TaMn$_4$PtC$_2$ in Immm by HSE (remark: doubtful: it relaxed to a cell whose proportions differ from the given one's by over 8%) -> computed band gap 0.0 eV
BeMnS$_2$ in I$\bar{4}$2d by HSE -> computed band gap 3.9 eV
SnTiO$_3$ in I4/m by TPSS -> computed band gap 1.3 eV; vs lab value: SnTiO3 (R-3): band gap 1.82 eV (powder, diffuse reflectance)
Cs2CdGeO4 in I-4 by DD-RSH-CAM -> computed band gap 5.8 eV
Ca$_4$As$_2$ClI in R$\bar{3}$m by HSE -> computed band gap 2.3 eV
SrLi$_6$Zn$_4$ in P$\bar{6}$m2 by HISS -> computed band gap 0.0 eV
AgNiRhCl$_6$ in P$\bar{3}$1m by M05-2X -> computed band gap 5.4 eV
Ni$_{12}$AlP$_3$ in P4/mmm, (100) plane strained biaxially by +0.8% by GGA-PBEsol -> computed band gap 0.0 eV
Pb$_2$SnSSe$_2$ in Imm2 by PBE0 -> computed band gap 0.8 eV
AgInSeTe in R3m, (0001) plane strained biaxially by +2.4% by LAK -> computed band gap 0.0 eV
Tl$_2$SiS$_3$ in C2/m, using the Cs$_2$SiS$_3$ cell parameters by HSE12s -> computed band gap 3.3 eV; vs lab value: unstrained Tl2SiS3 (P-1): band gap 2.6 eV
CsCoS$_2$ in R3m by r2SCAN+rVV10 -> computed band gap 1.3 eV
CoAl in P2$_1$3 by r²SCAN (remark: doubtful: the gap is so narrow that the bands may be crossed or inverted) -> computed band gap 0.0 eV; vs lab value: CoAl (Pm-3m): band gap 0 eV (metallic, no gap)
In$_3$AlN$_3$As in Pm, (100) plane strained biaxially by -1.2% by r²SCAN -> computed band gap 0.0 eV
Ta3WB3 in R3m, +2.25% uniaxial strain along [0001], other dimensions held by MS1 -> computed band gap 0.0 eV
InGaP$_2$ in P3m1, (0001) plane strained biaxially by -4.5% by HSE06@PBE -> computed band gap 1.4 eV; vs lab value: unstrained Ga0.5In0.5P (alloy, F-43m): band gap 1.85 eV (direct)